DFT results

Compound, Space group, System, observed, Theory, Remark, Average volume per atom [A^3/atom]
HfZr₂Pt₄Ge₄, "Immm, #71", at 4 GPa, -, PBEsol, -, 16.5
alpha-Mg2V2O7, P21/c, -1% uniaxial strain along [010], unstrained Mg2V2O7 (P21/c): volume = 11.74 Å³/atom (diffraction), r²SCAN+D3(BJ)-ATM, -, 11.5
CGeSi, P-3m1, -, -, HSE06, -, 16.1
Ta₃AgAu, "Cm, #8", -, -, r²SCAN+D3(BJ)-ATM, -, 17.4
Sr3Au2Sn3Pb, P1, Cm order with 67% unlike pairs, -, r²SCAN, doubtful: this method may have relaxed the cell to another structure than the given one, 29.6
VMo3, Fm-3m, at 2.5 GPa, -, SevenNet-0 (machine-learned potential), -, 15.1
SnHfSSe₃, "Pm, #6", -, -, rev-vdW-DF2, -, 25.9
Sr₂SnH₈, "C2/m, #12", -2% (001) biaxial strain, -, PET-OMAD-S (machine-learned potential), -, 13.8
CaSnCl₆, "P312, #149", -, -, MACE-MPA-0 (machine-learned potential), -, 28.0
ordered In₀.₂Ga₀.₈P₀.₄As₀.₆, "Imm2, #44", -, -, r²SCAN, -, 22.7
Hf3Zr2N4, C2/m, -, -, PBEsol, -, 12.8
1T-molybdenum disulphide, "P3̄m1, #164", at 2 GPa, MoS2 (R3m) at ambient pressure: volume = 17.73 Å³/atom (diffraction), r²SCAN+rVV10, -, 17.2
Sc2AuIn8, P4/mmm, -, -, SG4, -, 22.5
Nb2Mo5W5, P2/c, +0.5% biaxial strain in the (001) plane, -, CHGNet 0.3.0 (machine-learned potential), -, 16.4
Fe₅Co₂Ni, "R3m, #160", +2.4% (0001) biaxial strain, -, PBEsol, -, 11.4
PbCdSn₂Te₄, "Imma, #74", -, -, PET-OMat-S (machine-learned potential), -, 32.5